DFT-PBEsol run on Mo7Ag (space group C2/m), (001) biaxial strain, ε = -1% finished: cell parameter a = 5.375 angstrom, b-axis lattice constant = 8.761 angstrom, unit-cell parameter c = 5.482 angstrom, volumetric mass density = 10.57 g/cm³, average nearest-neighbour interatomic distance = 2.652 angstrom, shortest Mo–X distance (X in the first shell) = 2.632 angstrom
DFT-PBEsol run on Mg3ZnSn2O8 (space group R-3m) finished: formation enthalpy = -2.11 eV atom⁻¹
DFT-PBE run on In2GaAl4P7 (space group Imm2), (001) biaxial strain, ε = +1% finished: hole effective mass (harmonic mean over directions) = 0.383 m_e, strain energy = 1.524 meV atom⁻¹, mean in-plane stress σ_∥ (positive = tensile) = 1.109 GPa
PET-OMat-S (machine-learned potential) run on rock-salt lead monotelluride (space group Fm-3m) finished: bulk modulus K = 37 GPa; vs experiment: bulk modulus 45.6 GPa (rock salt, 0 K, ultrasonic wave velocity in single crystal)